Calculated properties

ordered PbHf₀.₅Ti₀.₅O₃ (Imm2, #44)
functional: DFT (PBEsol)
remark: without LO-TO splitting
highest phonon wavenumber at q = 0 (without LO–TO splitting): 810 1/cm

ScAlBN₃ (P3m1, #156)
functional: MACE-MPA-0 (machine-learned potential)
remark: without LO-TO splitting
highest phonon wavenumber at q = 0 (without LO–TO splitting): 1053 1/cm

alpha-germanium nitride, under biaxial strain of +0.5% in the (0001) plane
functional: DFT-LDA
remark: without LO-TO splitting
highest phonon wavenumber at q = 0 (without LO–TO splitting): 891 1/cm
experiment: unstrained Ge3N4 (Fd-3m): highest zone-centre phonon 854 cm⁻¹ (polycrystal, Raman)

ordered ZnSe₀.₅Te₀.₅ (R3m, #160), under biaxial strain of -1% in the (0001) plane
functional: DFT (PBE)
remark: without LO-TO splitting
highest phonon wavenumber at q = 0 (without LO–TO splitting): 201 1/cm

ordered Si₀.₅Ge₀.₅ (P3m1, #156), under biaxial strain of +1.2% in the (0001) plane
functional: PET-OMAD-S (machine-learned potential)
remark: without LO-TO splitting
highest phonon wavenumber at q = 0 (without LO–TO splitting): 463 1/cm
experiment: Si0.5Ge0.5 (diamond-type random alloy, Fd-3m): highest zone-centre phonon 490 cm⁻¹ (film, 300 K, Raman scattering)

cubic perovskite lithium barium fluoride
functional: DFT (PBE)
remark: without LO-TO splitting
highest phonon wavenumber at q = 0 (without LO–TO splitting): 348 1/cm

rhombohedral bismuth selenide, pressure: 3 GPa
functional: MACE-MPA-0+D3(BJ) (machine-learned potential)
remark: without LO-TO splitting
highest phonon wavenumber at q = 0 (without LO–TO splitting): 204 1/cm
experiment: Bi2Se3 (R-3m) at ambient pressure: highest zone-centre phonon 177.7 cm⁻¹ (4 K, Raman scattering)

aluminum sulfide (Al₂S₃) (R3̄c, #167), under biaxial strain of -1.5% in the (0001) plane
functional: DFT (PBE)
remark: without LO-TO splitting
highest phonon wavenumber at q = 0 (without LO–TO splitting): 409 1/cm

AlN (F-43m), +1.5% uniaxial strain along [111], other dimensions held
functional: PBE+D4
remark: without LO-TO splitting
highest phonon wavenumber at q = 0 (without LO–TO splitting): 648 1/cm
experiment: AlN (F-43m): highest zone-centre phonon 646 cm⁻¹ (film, infrared spectroscopic ellipsometry)

Os₂GaP (P2₁, #4)
functional: MACE-MPA-0 (machine-learned potential)
remark: without LO-TO splitting
highest phonon wavenumber at q = 0 (without LO–TO splitting): 366 1/cm

WRu₂Co₃ (P3m1, #156)
functional: MACE-MPA-0 (machine-learned potential)
remark: without LO-TO splitting
highest phonon wavenumber at q = 0 (without LO–TO splitting): 236 1/cm

Mg₃SbBi (P3m1, #156), under biaxial strain of -1.6% in the (0001) plane
functional: MACE-MPA-0 (machine-learned potential)
remark: without LO-TO splitting
highest phonon wavenumber at q = 0 (without LO–TO splitting): 230 1/cm